First-principles data

At the PBE+D3(BJ) level, the tantalum palladium selenide Ta₂PdSe₆ (C2/m) shows a calculated VBM–CBM gap of 0.00 eV. In experiments on Ta2PdSe6 (C2/m), the band gap is 0 eV (a metal, no gap). According to HSE06@PBE, the (110) surface of zinc-blende GaN (F-43m) (11.1 Å film) has a calculated VBM–CBM gap of 2.81 eV. As measured, bulk GaN (zincblende, F-43m) has a band gap of 3.23 eV (direct, modulated photoreflectance). According to r2SCAN+rVV10, ordered Al₀.₂In₀.₄Ga₀.₄P (I-4m2) has a calculated VBM–CBM gap of 1.56 eV. At the vdW-DF-cx level, PbSnSe3 (R3m) shows a calculated VBM–CBM gap of 0.00 eV. According to PBEsol, a (10-10) slab of titanium palladium germanide TiPdGe (P-62m) (15.1 Å thick film) has a calculated VBM–CBM gap of 0.00 eV. At the PBE+D3(BJ) level, Bi1 Sb1 Se2 Te1 (R3m) shows a calculated VBM–CBM gap of 0.34 eV. In experiments on Bi1 Sb1 Se2 Te1 (phase not stated), the band gap is 0.3 eV (single crystal, approximate, bulk gap of topological insulator). According to HSE06, the theta-aluminum oxide (100) surface (17.4 Å thick film) has a calculated VBM–CBM gap of 5.94 eV. In experiments on bulk Al2O3 (θ, C2/m), the band gap is 7.4 eV. At the PBE0@PBE level, a (11-20) slab of indium aluminum phosphide InAl₂P₃ (P3m1) (4.0 Å thick film) shows a calculated VBM–CBM gap of 3.64 eV.